* trigonal B2 N1 P1 (P3m1, #156): DFT (PBEsol) formation energy -0.32 eV/atom
* orthorhombic Mo1 N3 Zr2 (Immm, #71): SevenNet-l3i5 (machine-learned potential) formation energy -1.20 eV/atom
* tetragonal yttrium tantalate (YTaO4) (P-4m2, #115): r2SCAN meta-GGA formation energy -3.33 eV/atom; vs measured: YTaO4 (M' monoclinic, P2/c): formation enthalpy = -2067 kJ/mol (powder, 298 K, oxide melt solution calorimetry with literature oxide enthalpies)
* Pb6HgZnSe8 (P2/m): DFT (PBE) formation energy -0.48 eV/atom